Computed values

At the GGA-PBE level, delafossite CuInO2 (R-3m) (+2.25% biaxial strain in the (11-20) plane, other dimensions held) (remark: without LO-TO splitting) shows a top zone-centre optical mode of 565 cm⁻¹. Experimentally, unstrained CuInO2 (3-layer polytype, R-3m) has a highest zone-centre phonon of 678 cm⁻¹ (powder, Raman). According to PET-OMAD-S (machine-learned potential), ordered Ge1.5Si1.5N4 (R3, rhombohedral) has a lowest zone-centre optic mode frequency (negative when imaginary) of 167.3 cm⁻¹. At the GGA-PBEsol level, ordered NiSi0.25Ge0.75 (Pm, monoclinic) (at 6 GPa) shows a lattice parameter a of 5.198 angstrom, a unit cell dimension b of 3.411 angstrom, a lattice parameter c of 5.585 angstrom, a calculated density of 8.062 g/cm^3, an average nearest-neighbour interatomic distance of 2.292 angstrom and a minimum first-shell distance around Ni of 2.246 angstrom. At the GGA-PBEsol level, marcasite-type RuSb2 (Pnnm) (+1.5% biaxial strain in the (100) plane) (remark: without LO-TO splitting) shows a top zone-centre optical mode of 241 cm⁻¹.